## potassium cadmium fluoride (KCd₂F₅) (Immm), (100) facet, slab thickness = 5.2 Å
DFT-r2SCAN results
valence band maximum below the vacuum level: 7.08 eV

## Nb₅Pt₄Cu intermetallic (P4/mmm), (110) facet, slab thickness = 7.9 Å
SevenNet-0 (machine-learned potential) results
γ_surf: 1.58 J/m2

## Mg₃Y₃Zn₂Al intermetallic (P6̄2m)
PET-OMat-S (machine-learned potential) results
remark: doubtful: it relaxed to a cell whose proportions differ from the given one's by over 8%
c44: 46.35 GPa
polycrystalline Poisson's ratio ν (Hill average): 0.303
longitudinal wave speed cL in a polycrystal: 4.700 km/s
aggregate shear-wave velocity VS: 2.497 km/s
θD^el: 291.6 K

## BaRu2O6 (Pbam)
SevenNet-l3i5 (machine-learned potential) results
E_f: -1.40 eV per atom

## avogadrite (potassium fluoborate)
DFT-HSE06 results
a-axis lattice constant: 8.728 Å
length of lattice vector b: 5.541 Å
length of lattice vector c: 7.100 Å
D_calc: 2.435 g cm⁻³
mean distance to the closest neighbouring atom: 1.624 Å
closest atom–atom distance: 1.388 Å
observed: a = 8.659, b = 5.48, c = 7.03 Å (diffraction, on the paper's own axes), density = 2.55 g/cm³ (298 K)

## Nb4ZnSnC2 (P-6m2), Cd substituting for Zn, 1 in 4
DFT-r2SCAN results
a-axis lattice constant: 3.198 Å
length of lattice vector c: 13.90 Å
mean dopant-site bond length (CN = 12): 3.070 Å
volumetric strain based on volume per atom: 1.228 %

## CoNiCu₄ intermetallic (Cm), (010) facet, slab thickness = 7.4 Å
DFT-HSE06 results
computed band-gap energy: 0.00 eV

## gallium aluminum selenide (GaAlSe₃) (R3c), (112̄0) facet, slab thickness = 9.7 Å
DFT-PBEsol results
remark: doubtful: the cells may differ in a second way, such as a distortion that only some of them made, so their differences needn't come from the stated change
CBM depth below vacuum: 4.38 eV

## Ti₃Ni₁₃ intermetallic (P6̄m2), Co substituting for Ni (next to 8 Ni and 4 Ti), substitution level 1/39
DFT-PBEsol results
substitutional energy: 0.35 eV

## ε-FeSi-type nickel monosilicide, Hf substituting for Ni, substitution level 1/16
DFT-PBEsol results
substitutional energy: 0.76 eV

## hafnium cobalt silicide (Hf₂Co₁₂Si₇) (P6̄)
DFT-HSE06 results
computed energy separation between the highest filled and lowest empty states: 0.000 eV

## half-Heusler PtTiGe, Se substituting for Ti, substitution level 1/8
AM05 results
remark: doubtful: it includes the strain energy of another functional's geometry
substitutional energy: 2.72 eV

## TiAu4 (I4/m), (101) surface, 16.9 Å film
DFT-PBEsol results
WF: 5.15 eV

## HfTa₄Nb₅ intermetallic (P4/mmm), (101) facet, slab thickness = 6.4 Å
DFT-r2SCAN results
mean distance to the closest neighbouring atom: 2.705 Å
slab thickness between the outermost nuclei: 5.496 Å
closest atom–atom distance: 2.558 Å

## AgGaTe2 (I-42d), Ru substituting for Ag, 1 in 8
DFT-PBEsol results
remark: doubtful
net spin magnetic moment per cell: 0.100 μ_B
maximum local spin moment: 0.041 μ_B

## layered perovskite potassium tetrafluoronickelate, (001) facet, slab thickness = 6.5 Å
DFT-PBEsol results
remark: not the ground state
CBM depth below vacuum: 3.16 eV